r2SCAN run on TcK2H9 in P-62m, #189 finished: volume = 12 Å³ per atom
r2SCAN run on Zr2PCl2 in R-3m finished: net transport spin polarization along the majority-spin direction = 0.0 %, lowest plasma frequency ωp along any direction = 0.45 eV, plasma frequency maximized over polarization directions = 5.35 eV, resistivity × mean free path (ρλ) = 20.4 10⁻¹⁶ Ω m², minimum ρλ over the transport axes = 13.6 10⁻¹⁶ Ω m², rms Fermi velocity = 7.65 10⁵ m/s
r2SCAN run on Mo2VP3 in P-62m, #189 finished: minimum over directions of the r2SCAN phonon-limited resistivity ρ at room temperature = 15.94 micro-ohm cm, maximum-to-minimum directional resistivity ratio from the r²SCAN functional = 1.6, phonon contribution to the resistivity at 77 K (Ziman formula, r2SCAN meta-GGA) = 1.73 micro-ohm cm, phonon-limited TCR at room temperature = 0.42 % per K, Drude momentum relaxation time at room temperature calculated with r²SCAN = 13.4 fs, r2SCAN plasma frequency = 4.15 eV
r2SCAN+rVV10 run on RaHI in P4/nmm, #129 finished: volume = 31 Å³ per atom
r2SCAN+rVV10 run on BaNaP in P63/mmc, #194 finished: net magnetic moment μ = 0.0 μ_B/atom
r2SCAN+rVV10 run on Ti2O7C2 in C2/m, #12 finished: crystal density = 3.03 g/cm³, decomposition energy (negative if stable) = 76 meV atom⁻¹, cohesive energy = 6.44 eV atom⁻¹
PBEsol, Reuss's bound at 300 K run on HoCd in Pm-3m finished: bulk modulus in the Reuss approximation at room temperature calculated with the PBEsol functional = 63 GPa
LDA run on ZrY2O5 in P-1, #2 finished: formation energy = -3.9 eV atom⁻¹
r2SCAN+D4 run on IBr (iodine(I) bromide) in Cmcm, #63 finished: formation energy = -0.1 eV atom⁻¹; vs expt.: IBr (Cmc21): formation enthalpy = -10.3 kJ/mol (298 K)
r2SCAN run on TaBiSr2O6 in Cmc21, #36 finished: CBM effective mass = 0.86 m_0
r2SCAN run on rooseveltite (bismuth orthoarsenate) finished: net magnetic moment μ = 0.0 μ_B/atom
r2SCAN run on PbHfO3 in P4mm finished: computed VBM–CBM gap = 2.6 eV; vs expt.: PbHfO3 (perovskite, Pbam): band gap = 3.4 eV (optical measurement)
r2SCAN run on Zr3Ga5 in Cmcm finished: net transport spin polarization along the majority-spin direction = 0.0 %, lowest plasma frequency ωp along any direction = 2.73 eV, plasma frequency maximized over polarization directions = 3.50 eV, resistivity × mean free path (ρλ) = 23.8 10⁻¹⁶ Ω m², minimum ρλ over the transport axes = 20.5 10⁻¹⁶ Ω m², ρ0λ along the worst transport axis = 26.7 10⁻¹⁶ Ω m²
PBEsol run on MgP2H4 in Pna21, #33 finished: volume = 20 Å³ per atom
r2SCAN+rVV10 run on Ag2BaRa4Rb in P4/mmm, #123 finished: formation energy = 0.0 eV atom⁻¹
the Bethe-Salpeter equation (on r2SCAN's bands) run on Lu3SbO6 in R3, #146, gap: G0W0 finished: Bethe-Salpeter binding energy Eb of the first singlet exciton = 0.399 eV, energy separation from S1 to the first bright excitonic state = 0.000 meV, total oscillator strength f_tot of the first bright exciton = 0.73 per nm³, first bright exciton's oscillator strength in its most strongly absorbed polarisation = 2.2 per nm³, exciton singlet–triplet splitting = 356.7 meV
r2SCAN+rVV10 run on Nb2BN in Cmcm, #63 finished: formation energy = -1.1 eV atom⁻¹
r2SCAN+rVV10 run on InTlAc2La4 in I4/mmm, #139 finished: net magnetic moment μ = 0.0 μ_B/atom
r2SCAN run on Ni2TiSi2 in I4/mmm, #139 finished: computed VBM–CBM gap = 0.0 eV
r2SCAN+D4 run on LiAlC2N4 in Pbcn, #60 finished: net magnetic moment μ = 0.0 μ_B/atom
r2SCAN run on Sr(SCN)2 (strontium thiocyanate) in C2/c, #15 finished: formation energy = -0.5 eV atom⁻¹
r2SCAN+rVV10 run on Th2RbSe6 in Immm, #71 finished: volume = 30 Å³ per atom
r2SCAN run on Ti11Li4B6O12 in C2/m, #12 finished: volume = 9 Å³ per atom
r2SCAN run on Hg2SeCl2 in I-4m2, #119 finished: crystal density = 6.30 g/cm³, decomposition energy (negative if stable) = 107 meV atom⁻¹, cohesive energy = 1.74 eV atom⁻¹
r2SCAN+rVV10 with independent particles and HSE06's gap run on SnIn2I4 in Cmmm, #65 finished: high-frequency dielectric constant ε∞ in the independent-particle approximation = 6.52, polarization anisotropy of the absorption onset = 0.50 eV, theoretical maximum solar cell efficiency for a film 30 nm thick = 4.3 %, α at λ = 589 nm = 1.63 per μm
r2SCAN+rVV10 run on ScZrRe in I4mm finished: net magnetic moment μ = 0.0 μ_B/atom
r2SCAN, for the best-conducting or the mean polarisation run on PtSrSb in P-6m2, #187 finished: photon energy at which the interband ε2 reaches 1 for the best-conducting or the mean polarization = 0.87 eV
r2SCAN run on Cu4Pr2CaP4 in P-3m1, #164 finished: formation energy = -1.0 eV atom⁻¹
r2SCAN+rVV10 run on SnI4 (stannic iodide) in P-43m, #215 finished: crystal density = 4.62 g/cm³, decomposition energy (negative if stable) = 31 meV atom⁻¹, cohesive energy = 2.23 eV atom⁻¹; vs expt.: SnI4 (Pa-3): cohesive energy = 1.91 eV per atom (heats of formation); SnI4 (cubic, Pa-3): density = 4.46 g/cm³ (298 K)
a calculation of effective masses (r2SCAN on HSE06's structure, without spin-orbit coupling) run on ZnAc2O4 in I4/mmm, #139 (remark: or more) finished: mh* along the heaviest direction = 50 m_0
anisotropic Eliashberg theory in PBEsol run on BeYSi in P63/mmc, #194 finished: Tc obtained by solving the anisotropic Eliashberg equations = 0.0 K
r2SCAN, with a core hole run on LaLiSb2 in P4/nmm, #129, element: Sb finished: mean Sb 3d5/2 BE (with core hole) = 526.95 eV, maximum Sb 3d5/2 BE difference between sites = 1.04 eV